Compound	Space group	System	Method	Remark	Mean atomic volume [Å³/atom]	experimental value
Mn6SiGeC2	I-42m	+2% biaxial strain in the (001) plane	DFT-PBEsol	doubtful	10.7	-
Ge2Nb3Pt3Si	P-62m, hexagonal	-	DFT-PBEsol	-	15.4	-
BiSc5Se6Te3	P3m1, trigonal	-	r²SCAN+D3(BJ)	-	27.0	-
C14H18Cu2Cl4N2	C2/m	-	SevenNet-l3i5+D3(BJ) (machine-learned potential)	doubtful: it relaxed to a cell whose proportions differ from the given one's by over 8%	10.1	-
TiLi	P4/nmm	-	PET-MAD-S 1.6 (machine-learned potential)	-	18.6	-
Si5C2Ge3	R3m	-	DFT-r2SCAN	-	16.6	-
Cu3Au-type Ir3V	-	at 2 GPa	PET-OMAD-S (machine-learned potential)	-	13.6	Ir3V (Pm-3m) at ambient pressure: volume = 13.83 Å³/atom (diffraction)
B2 PdCu	Pm-3m	-	mBEEF	-	13.1	volume = 13.34 Å³/atom (diffraction)